DFT results

With optB88-vdW, we obtain for a (100)-oriented La3Sc surface [#44] (t_film = 5.4 Å) an electron work function of 2.99 eV.
Calculations on a (010)-oriented InI surface [#63] (t_film = 12.5 Å) with r2SCAN+rVV10+SOC yield an ionization potential of 4.64 eV.
With optB86b-vdW, we obtain for Ni11Ge2Te4 [#99] an electronic DOS in a window of about ±0.4 eV centered on the Fermi energy of 0.644 states/eV per atom.
Calculations on a slab cut parallel to the (11-20) plane of ZrB2 (approximately 9 Å thick, with Nb on the outermost Zr sites) with r2SCAN+rVV10 yield an electron work function of 4.90 eV.
With PBEsol, we obtain for a two-dimensional (2D) nanosheet of Al2SeS [#160] (2 monolayers) (remark: doubtful) an EA of 4.14 eV.
Calculations on a neutral tantalum vacancy (6-fold site) in LaAlTa2O8 [#5] (36-atom simulation cell) with r²SCAN yield a total magnetization of the cell of 1 Bohr magnetons and a largest atomic spin magnetic moment of 0.145 Bohr magnetons.
In experiments on Al0.25Ga0.75N (alloy), the optical gap is 4.2 eV (film, nanostructure, 10 K, approximate absorption edge, waveguide layer in GaN quantum dot heterostructure, photoluminescence excitation). With GW (G0W0 from PBE), we obtain for AlGa3N4 [#215] a computed energy gap of 3.35 eV.
Calculations on ZnAl3C3 [R3m] with PBEsol (remark: doubtful) yield an electronic DOS in a window of about ±0.4 eV centered on the Fermi energy of 0.385 states/eV per atom.
Calculations on a (101)-oriented RbInTe2 surface [#140] (t_film = 5.6 Å) with r²SCAN yield a surface energy of 0.15 J/m².
In experiments on the (110) surface of AlSb (F-43m), the ionisation energy is 5.22 eV (single crystal, (110) face, 2e+17 carriers per cm³, 300 K, p-type, photoemission threshold). Calculations on the (110) surface of AlSb [F-43m] (13.1 Å film) with optB86b-vdW yield an ionization potential of 4.97 eV.
Calculations on a slab cut parallel to the (001) plane of Fe (approximately 13 Å thick, with Mo on the outermost Fe sites) with PBE yield a net magnetization of 1.65 Bohr magnetons per atom.
Calculations on NiPd3Ge2Si2 [#6] with RPBE yield an electronic DOS in a window of about ±0.4 eV centered on the Fermi energy of 0.324 states/eV per atom and an alloy formation enthalpy from the Pmc21 parent compounds Ni2GeSi and Pd2GeSi of 18.18 meV/atom.
Calculations on a neutral aluminum vacancy (next to 1 As and 3 Sb) in Al3AsSb2 [#8] (30-atom simulation cell) with r²SCAN (remark: doubtful: the moment doesn't fit the electron count, so bands are partly filled on this k-mesh) yield a total magnetization of the cell of 1.25 Bohr magnetons and a largest atomic spin magnetic moment of 0.180 Bohr magnetons.
Calculations on a slab cut parallel to the (10-10) plane of AuZnGa (thickness: approx. 12 Å, indexing: ordered cell) with PBEsol yield an electron work function of 4.67 eV.
Calculations on the (100) surface of GeSi5 [I-4m2] (7.7 Å film, hydrogen-capped) with HSE06@PBE yield a computed direct band gap of 1.878 eV.
With GLLB-SC, we obtain for a two-dimensional (2D) nanosheet of Mo2TeSSe2 an average electron effective mass of 0.47 m₀.
With HSE06@PBE, we obtain for a two-dimensional (2D) nanosheet of Ge4S2SeTe [#8] (1 ML) a computed direct band gap of 1.423 eV.
With vdW-DF-cx, we obtain for HfVTe4 [#10] an electronic DOS in a window of about ±0.4 eV centered on the Fermi energy of 0.579 states/eV per atom, a DOS spin polarization near EF of 57.51 % and a largest atomic spin magnetic moment of 1.564 Bohr magnetons.
When BAs (F-43m) is measured, the band gap is 1.81 eV (cubic). With optB88-vdW, we obtain for zincblende BAs a computed largest spacing between adjacent energy levels near the Fermi level of 1.274 eV and a computed gap between the highest occupied and lowest unoccupied levels of 1.274 eV.
In experiments on bulk MoTe2 (P63/mmc), the smallest direct gap is 1.06 eV (spectroscopic ellipsometry). Calculations on a two-dimensional (2D) nanosheet of 2H-MoTe2 (1 ML) with HSE06@PBE yield a computed direct band gap of 1.573 eV.
Calculations on a neutral arsenic vacancy (site 2 of 3) in Al2AsSb [#156] (48 atoms per supercell, pure elements as reference) with MACE-MPA-0 (machine-learned potential) yield an E_form of 3.09 eV.
With PBEsol, we obtain for a (010)-oriented VTiO4 surface [#65] (t_film = 9.8 Å) an electronic DOS in a window of about ±0.2 eV centered on the Fermi energy of 0.347 states/eV per atom, a DOS spin polarization near EF of 99.14 % and a largest atomic spin magnetic moment of 0.994 Bohr magnetons.
With PBE, we obtain for the (001) surface of Si [Ia-3] (13.3 Å film, hydrogen-capped) an ionization potential of 4.24 eV.
In experiments on bulk HgSe (F-43m), the band gap is 0.0 eV (zero-gap material). Calculations on a (110)-oriented zincblende HgSe surface [#216] (t_film = 4.4 Å) with HSE06 yield a computed energy gap of 1.89 eV.
Calculations on In2ClI [#12] with PBEsol yield an isotropic shear modulus μ (Hill approximation) of 8.43 GPa, a Young's modulus E in the Hill approximation of 22.23 GPa, a Poisson's ratio (Voigt–Reuss–Hill average) of 0.319, a polycrystalline longitudinal sound velocity of 2.476 km/s, a polycrystalline transverse sound velocity of 1.277 km/s and a Debye temperature ΘD from the average sound velocity of 134.8 K.
With RPBE, we obtain for SnSiO4 [C2] (remark: doubtful: it includes the strain energy of another functional's geometry) an E_form of -1.82 eV atom⁻¹.
With PBEsol, we obtain for Ta2CAl [#166] an E_form of -0.46 eV atom⁻¹.
Calculations on LiPd2Sb [#225] with MACE-MPA-0 (machine-learned potential) yield a cell volume per atom of 16.2 A^3/atom.
With PBEsol+D3, we obtain for a (111)-oriented fcc Cu surface (t_film = 12.6 Å) an electronic DOS in a window of about ±0.2 eV centered on the Fermi energy of 0.292 states/eV per atom.
With r²SCAN, we obtain for B substituting for N (next to 6 Ti) in Ti2ZrCN2 [P3m1] (12.5% B) an electronic DOS in a window of about ±0.4 eV centered on the Fermi energy of 0.303 states/eV per atom.
Calculations on tungsten-site tantalum (next to 4 Mo and 4 W) in W3Mo4 [#160] (substitution level 1/12) with rVV10 (remark: doubtful: it includes the strain energy of another functional's geometry) yield a substitutional energy of -0.46 eV.
Calculations on YNbV5Sn6 [#35] with PBE yield an electronic DOS in a window of about ±0.4 eV centered on the Fermi energy of 0.662 states/eV per atom and an alloy formation enthalpy from the P6/mmm parent compounds YNb6Sn6 and YV6Sn6 of 8.698 meV/atom.